(001) bcc In surface, 11.2 Å slab by DFT (LDA) => computed energy band gap 0.00 eV; vs experiment: bulk In (I4/mmm): band gap = 0 eV (a metal, no gap)
MoN (P3m1) by DFT-r2SCAN => density of electronic states g(E) within roughly 0.4 eV on either side of the Fermi level 0.524 states/eV per atom
In3AlGa2P3As3 (Cm), (010) surface, 12.2 Å film by DFT-PBEsol => EA 4.08 eV
GeSb2Te4 (R-3m), tin-on-germanium substitution (SnGe), 1 of 4 replaced by DFT-r2SCAN => unit-cell parameter a 4.326 angstrom, unit cell dimension c 39.20 angstrom, ⟨dNN⟩ (dopant site, 6-fold coordination) 3.054 angstrom, change in cell volume per atom 1.309 %
(110) Ru2NbTi surface (P4/mmm), 4.4 Å slab by SevenNet-0 (machine-learned potential) => E_surf 1.24 J/m^2
HfNbSe2Te2 (P2/m), 2D sheet, 2 layers thick by r2SCAN+rVV10 => density of electronic states g(E) within roughly 0.2 eV on either side of the Fermi level 0.521 states/eV per atom
MoHfS4 (P-6m2), Bi substituting for S (next to 3 Mo), 6.25% Bi by DFT-PBEsol => density of electronic states g(E) within roughly 0.4 eV on either side of the Fermi level 0.341 states/eV per atom
(100) polar orthorhombic ZrO2 surface, 7.9 Å slab by DFT-PBEsol (remark: doubtful: a label or description may not fit the structure that was computed) => E_surf 1.37 J/m^2; vs experiment: ZrO2 (amorphous): mean surface energy = 0.7 J/m² (surface enthalpy, derived from experimental data)
(0001) Ag3Zn surface (P6_3/mmc), 4.6 Å slab by DFT (LDA) (remark: doubtful: it includes the strain energy of another functional's geometry) => E_surf 1.07 J/m^2
(110) AgCoFe2 surface (Pmmm), 8.6 Å slab by DFT-PBE => magnetic moment per atom 1.84 μB per atom
HfSe2, 2D sheet by DFT-PBE => unit-cell parameter a 3.767 angstrom, average nearest-neighbor distance ⟨dNN⟩ 2.685 angstrom, thickness t measured between outermost atomic centres 3.147 angstrom, average distance d_avg from Se to the 3 nearest atoms 2.685 angstrom
D1a Ni4Mo by MACE-MPA-0 (machine-learned potential) => V/N 11.8 A^3/atom; vs experiment: volume = 11.66 Å³/atom (diffraction)
Mg3O2Se (P-3m1) by SevenNet-l3i5 (machine-learned potential) => ΔHf -1.88 eV atom⁻¹
CsCl-type SiCo (Pm-3m), (110) surface, 5.9 Å film by DFT-r2SCAN => density of electronic states g(E) within roughly 0.2 eV on either side of the Fermi level 0.430 states/eV per atom, spin polarization P close to the Fermi level -7.13 %, max. atomic spin moment ms 0.801 μ_B
(0001) ilmenite TiNiO3 surface (R-3), 13.6 Å slab by DFT-PBE (remark: not the ground state) => magnetic moment per atom 0.40 μB per atom
ZnCd3S4 (P-43m), neutral S vacancy, 32-atom cell by DFT-r2SCAN => mean radial shift ⟨Δr⟩ of the defect's first neighbours (negative if inward) -0.253 angstrom, largest atomic shift in the host crystal 0.582 angstrom